formula, space group, system, functional, remark, result, lab value
Tl2CuRhCl6, R3, -, DFT-r2SCAN, -, total magnetic moment per atom 0.00 μB/atom, -
lithium orthoantimonate (Li3SbO4), P2/c, -, DD-r2SCANH with spin-orbit coupling, -, "bandgap difference (lowest direct − fundamental, DD-r2SCANH) 0.14 eV", -
"TiN on eight Al–N bilayers on GaN at a strain of +0%, with In incorporated in channel plane 6", -, -, LDA, planes in order from the GaN, 2DEG density 18.4 10¹²/cm²; average Φ_B 1.83 eV; smallest buckling amplitude among the nitride planes 0.55 Å; 2DEG depth 11.5 Å; subband spacing 0.698 eV, -
BaBe3O4(10-10) surface, P-62c, -, r2SCAN+rVV10, -, surface energy per unit area 1.36 J m-2, -
BaMg2Bi2, P-3m1, -, DFT-HSE06, -, theoretical band gap 1.12 eV, -
Ir2BeAlSi, I4mm, -, "a learned potential, on a structure that the potential relaxed and DFT didn't", -, "volume of the MLFF-optimized structure without DFT optimization 12.30 Å3/atom; MLFF formation energy E_form of the MLFF-optimised structure without DFT re-optimisation -0.675 eV atom⁻¹; MLIP energy above competing phases (MLIP-relaxed structure, no DFT relaxation) 80 meV per atom", -
ZrIr2, Fd-3m, compare: structure, RPBE, -, V_RPBE 17.28 Å3/atom; ΔE_f (RPBE) -0.689 eV atom⁻¹, volume 16.61 Å³/atom (diffraction)
YTaON2, Ama2, -, DFT-r2SCAN, -, total magnetic moment per atom 0.00 μB/atom, -
BaZnBiSb(116) surface, I4/mmm, -, r2SCAN+rVV10, -, surface energy per unit area 0.67 J m-2, -
aluminium antimonate (AlSbO4), I41md, -, DFT-r2SCAN, -, ρ_calc 5.76 g/cm3; ΔE vs. competing phases -110 meV per atom; cohesive energy (E_coh) 5.23 eV atom⁻¹, -
romarchite (tin(II) oxide), -, -, DFT-r2SCAN, -, ΔE_f -1.36 eV atom⁻¹, formation enthalpy -286 kJ/mol (tetragonal)
Ac2Ni2Hg, Cmmm, -, r2SCAN+rVV10, -, ΔE_f -0.36 eV atom⁻¹, -